rev-vdW-DF2 run on TiSn2S5Se [P3m1], uniaxially strained by +1.5% along [0001] finished: volume = 22.5 Å³ per atom
PET-OMat-S (machine-learned potential) run on AgCu2Al [P-6m2] finished: formation energy = -0.03 eV per atom
PBEsol run on MnGeO3 [R3c] (remark: not the ground state) finished: volume = 10.0 Å³ per atom [expt.: MnGeO3 (Pbca): volume 12.20 Å³/atom (diffraction)]
HSE06 run on Pb2NiWO6 [Fm-3m], uniaxially strained by -1% along [001] finished: largest spin moment on one atom = 1.744 μB
PBE run on In5GaN6 [P3m1], -0.5% uniaxial strain along [0001] finished: lattice constant a = 3.529 Å, lattice constant c = 17.08 Å, density = 6.564 g/cm³, mean distance to the nearest neighbour = 2.125 Å, shortest distance from In to its first shell of neighbours = 2.159 Å, longest distance from In to its first shell of neighbours = 2.202 Å
PBEsol run on Au5Zn [R32] finished: density = 17.58 g/cm³, mean distance to the nearest neighbour = 2.849 Å, lattice constant a = 4.946 Å, lattice constant c = 14.05 Å, mean distance from the Zn site to its 12 nearest neighbours = 2.858 Å
vdW-DF run on Hf2WS3Te3 [Cm] finished: formation energy = -0.95 eV per atom
r²SCAN run on Pb2ZrTaO6 [P4/mmm], (001) in-plane biaxial strain of -1.5% finished: lattice constant a = 5.734 Å, lattice constant c = 4.149 Å, density = 9.527 g/cm³, mean distance to the nearest neighbour = 2.182 Å, shortest distance from O to its first shell of neighbours = 1.973 Å, longest distance from O to its first shell of neighbours = 2.081 Å
PBE run on MgCdZn2S4 [P3m1] finished: calculated band gap = 1.60 eV
PBEsol run on Ca2CuFeO4 [P4/mmm], +1.2% biaxial strain in the (001) plane finished: lattice constant a = 3.866 Å, lattice constant c = 6.325 Å, density = 4.629 g/cm³, mean distance to the nearest neighbour = 2.064 Å, shortest distance from Ca to its first shell of neighbours = 2.456 Å, longest distance from Ca to its first shell of neighbours = 2.540 Å
PET-OMat-S (machine-learned potential) run on Co3Pb2 [R-3m] finished: bulk modulus = 67 GPa
PBE run on Nd3V4Cd3 [I-4] finished: lattice constant a = 11.42 Å, lattice constant c = 7.113 Å
BLYP run on ZrMoS4 [P-6m2] (remark: doubtful) finished: density of states within about 0.2 eV of the Fermi level = 0.164 states/eV per atom
AM05 run on KTaS3 [R3m], at 4 GPa finished: calculated smallest direct gap = 1.415 eV
MACE-MPA-0 (machine-learned potential) run on Te2PbO6 [P21/c] (remark: doubtful: it relaxed to a cell whose proportions differ from the given one's by over 8%) finished: bulk modulus = 29 GPa
PW91 run on Na4BaS2Br2 [P4/mmm] finished: mean electron effective mass = 0.34 electron masses
AM05 run on wurtzite AlN [P63mc], (0001) in-plane biaxial strain of -1.6% finished: energy relative to the unstrained cell = 7.869 meV/atom, mean in-plane stress, positive in tension = -7.668 GPa
LDA run on SnGeSeTe, sheet (remark: doubtful) finished: ionization potential = 4.95 eV
PBEsol run on Pb2HfTiO6 [Pmm2], ε_biax = +1% in the (001) plane, all other strains zero finished: energy relative to the unstrained cell = 2.794 meV/atom, mean in-plane stress, positive in tension = 3.216 GPa
HSEsol run on LiMnF3 [Pm-3m] finished: largest spin moment on one atom = 4.585 μB
PBE+U run on CdCoCr4O8 [F-43m] finished: calculated gap between filled and empty bands at the mesh's k-points, which can be wider than the band gap (0 if under 0.1 eV) = 2.40 eV
MACE-MPA-0 (machine-learned potential) run on HgSiN2 [P3m1], (11-20) in-plane biaxial strain of -2.4% finished: energy relative to the unstrained cell = 15.27 meV/atom, mean in-plane stress, positive in tension = -8.120 GPa
PBEsol run on BaPbTi2O6 [Pmm2] finished: calculated band gap = 1.99 eV
PBEsol run on Li5MoNAs2 [P4/mmm] finished: density = 4.123 g/cm³, mean distance to the nearest neighbour = 2.202 Å, lattice constant a = 5.473 Å, lattice constant c = 3.959 Å, mean distance from the Mo site to its 2 nearest neighbours = 1.980 Å